PbCs2GeI6 (space group No. 225), +3% biaxial strain in the (001) plane | PBE | hole conductivity effective mass (directional harmonic mean): 0.098 m0
NaLaVO4 (space group I4mm) | vdW-DF-C09 | DOS within ~0.2 eV of E_F: 0.493 states/eV per atom | spin polarization near the Fermi level: 86.34 % | highest spin moment of any atom: 0.663 μ_B
VNbZnCdO7 (space group No. 1), -2% biaxial strain in the (001) plane | PBE | hole conductivity effective mass (directional harmonic mean): 2.511 m0 | total energy per atom referenced to zero strain: 5.310 meV per atom | average of the two in-plane principal stresses (tension taken as positive): -2.933 GPa
InGaAl2As2Sb2 (space group Cc) | PBEsol (remark: doubtful: it includes the strain energy of another functional's geometry) | enthalpy of formation: -0.2 eV/atom
WZrCuO6 (space group No. 102) | PBEsol | highest spin moment of any atom: 0.602 μ_B
Ta2CSi (space group No. 59) | r²SCAN | enthalpy of formation: -0.3 eV/atom
BaSb2O6 (space group No. 162), -1.2% biaxial strain in the (11-20) plane | PBEsol | volume: 16 Å³/atom [lab value: unstrained BaSb2O6 (P-31m): volume = 15.59 Å³/atom (294 K, diffraction)]
BaMg2P2 (space group P-3m1), on the lattice of BaCd2P2 | HSEsol | calculated VBM–CBM gap: 1.8 eV